Simulation summary

- Ti6GaAs [P-6m2], -2% isotropic strain within the (0001) plane: PBEsol lattice strain Δd/d0 of the (0001) planes 1.405 %
- AlGaAs2 [P-3m1]: rVV10 DOS within ~0.2 eV of EF 0.450 states/eV per atom
- hafnium orthosilicate [Cmmm]: PBEsol+U calculated smallest valence-to-conduction band gap at the same k-point 1.689 eV
- Li4GeCO6 [C2], 16 GPa: r2SCAN mh* (harmonic average over directions) 1.560 m_e
- wurtzite gallium(III) arsenide [P63mc], uniaxially strained by +1.2% along [0001]: MS2 calculated band gap 0.7 eV [measured: unstrained GaAs (F-43m): band gap 1.35 eV (direct)]
- ZrSi2O6 [C222], +2.4% (001) biaxial strain, out-of-plane dimension fixed: LDA (remark: doubtful) mh* (harmonic average over directions) 2.321 m_e
- Pb3SSeTe [P3m1]: PET-OMat-S (machine-learned potential) elastic stiffness c44 34.02 GPa, Hill-averaged Poisson ratio 0.285, aggregate compressional wave velocity VP 3.026 km s⁻¹, S-wave velocity of the polycrystalline material 1.660 km s⁻¹, Debye temperature (elastic) 175.9 K
- gallium antimonide: PBEsol (remark: without LO-TO splitting) highest phonon wavenumber at q = 0 (without LO–TO splitting) 220 cm^-1 [measured: highest zone-centre phonon 226 cm⁻¹ (by Raman scattering, on a bulk sample)]
- Sb3AlPAs3 [Pm]: PBEsol theoretical density 5.847 g cm⁻³, mean nearest-neighbor separation 2.623 angstrom, unit-cell parameter a 4.146 angstrom, b lattice parameter 3.994 angstrom, length of lattice vector c 11.12 angstrom, β angle of the conventional unit cell 91.54 °
- InGaAsSb [R3m], +2.4% isotropic strain within the (0001) plane: MACE-MPA-0 (machine-learned potential) V/N 31 A^3/atom
- HfSiC2 [P3m1], sheared by +0.75% between the [1-100] and [0001] axes: WC calculated band gap 1.0 eV
- SnTe [Fm-3m], on the lattice of GeTe: PBEsol (remark: doubtful) DOS within ~0.2 eV of EF 0.121 states/eV per atom
- Sr2HfSnO6 [P4/mmm], started as P4mm: r2SCAN calculated band gap 3.5 eV
- CsRbAl2BrCl5 [Imm2]: PBEsol (remark: doubtful) mh* (harmonic average over directions) 0.792 m_e
- GeSSe, atomically thin sheet, in-plane εxx = εyy = +4%: HSE06 calculated smallest valence-to-conduction band gap at the same k-point 1.413 eV
- Mg3ZnO4 [P4/mmm], 5 GPa: rigid-ion Morse (force field) V/N 9 A^3/atom
- Ti2Co3Al3 [P-4m2]: PBEsol DOS within ~0.2 eV of EF 0.983 states/eV per atom
- CsK3Cl4 [R-3m]: PBE unit-cell parameter a 4.623 angstrom, length of lattice vector c 45.62 angstrom, theoretical density 2.313 g cm⁻³, mean nearest-neighbor separation 3.249 angstrom, shortest Cl nearest-neighbour distance 3.218 angstrom, maximum first-shell bond length around chlorine 3.463 angstrom
- Ti2MoReSeS7, sheet: r2SCAN (remark: doubtful) work function 5.9 eV
- W3AlC2 [P63/mmc]: PBEsol (remark: without LO-TO splitting) highest phonon wavenumber at q = 0 (without LO–TO splitting) 665 cm^-1
- 2H-aluminium phosphide, +2% (0001) biaxial strain, out-of-plane dimension fixed: r2SCAN energy difference ΔE with respect to the unstrained lattice 11.04 meV per atom, mean in-plane stress (negative in compression) 4.182 GPa
- lithium hydroxide [R3m], uniaxially strained by -3% along [0001]: r2SCAN calculated smallest valence-to-conduction band gap at the same k-point 5.665 eV
- CdCuO2 [P21/m]: PBEsol theoretical density 6.771 g cm⁻³, mean nearest-neighbor separation 1.972 angstrom, unit-cell parameter a 3.616 angstrom, β angle of the conventional unit cell 90.78 °, average distance from the Cu site to its 4 nearest neighbors 1.944 angstrom
- Ni4Zn [R-3m], uniaxially strained by -2.4% along [0001]: PBE net spin moment 0.3 μB per atom